First-principles data

NiPdSi2 (P4mm) by MACE-MPA-0 (machine-learned potential) -> volume 12.9 Å³/atom
Ga2Mn2Y (#139) by SCAN+rVV10 (remark: not the ground state; doubtful) -> volume 18.2 Å³/atom
BaVF6 (R-3m) by r2SCAN -> volume 14.0 Å³/atom
1T-NbSe2 (P-3m1), +2.4% uniaxial strain along [11-20] by HSE06+D3(BJ) -> volume 20.2 Å³/atom; vs experiment: unstrained NbSe2 (P-6m2): volume = 21.56 Å³/atom (diffraction)
NbRu3 (#194) by PET-OMAD-S (machine-learned potential) -> volume 14.3 Å³/atom
AlAsGa6P6 (#160), pressurized to 2 GPa by r2SCAN -> volume 20.2 Å³/atom
CoMn (P-3m1) by PBEsol -> volume 10.8 Å³/atom
CGaHf2 (#160), pressurized to 6 GPa by HSE06 -> volume 15.8 Å³/atom